DFT results

Compound  Space group  Case  expt.  Theory  Remark  Result
hexagonal AuLuGe  P6_3mc  -  -  DFT-PBEsol  -  formation energy -0.81 eV/atom
RuSe2  Pnnm  -  RuSe2 (Pa-3): volume 17.42 Å³/atom (diffraction)  PET-OMAD-S (machine-learned potential)  -  volume 17.9 Å³/atom
β-SiC  -  uniaxial strain ε = -1% along [001]  unstrained SiC (3C, F-43m): electron mass 0.32 m_e (conductivity)  DFT (LDA)  doubtful: the result may have an error that comes from the set-up or the analysis  mean electron effective mass 0.30 m_e
orthorhombic MoWCSi  Pmm2  -  -  SevenNet-0 (machine-learned potential)  doubtful: it relaxed to a cell whose proportions differ from the given one's by over 8%  formation energy -0.18 eV/atom
rhombohedral GaBAsSb  R3m  -  -  DFT-PBEsol  -  hole mass (harmonic mean over directions) 0.149 m_e; shear modulus (Hill average) 58.28 GPa; Young's modulus (Hill average) 141.7 GPa; elastic constant C11 169.1 GPa; elastic constant C12 42.15 GPa
δ-TiH2  Fm-3m  -  formation enthalpy -140 kJ/mol  PET-OMAD-S (machine-learned potential)  -  formation energy -0.60 eV/atom
Ge  -  +1.5% equibiaxial strain in (001)  Ge (Fd-3m): bulk modulus 76 GPa (isotropic aggregate from single-crystal data)  DFT-PBEsol  -  bulk modulus 62 GPa
zinc-blende CdSe  -  (111) biaxial strain, ε_∥ = +2.4%, ε_⊥ = 0  CdSe (F-43m): electron mass 0.119 m_e (film, doped, 10.5 nm, 4.2 K, cyclotron resonance)  rSCAN  -  mean electron effective mass 0.09 m_e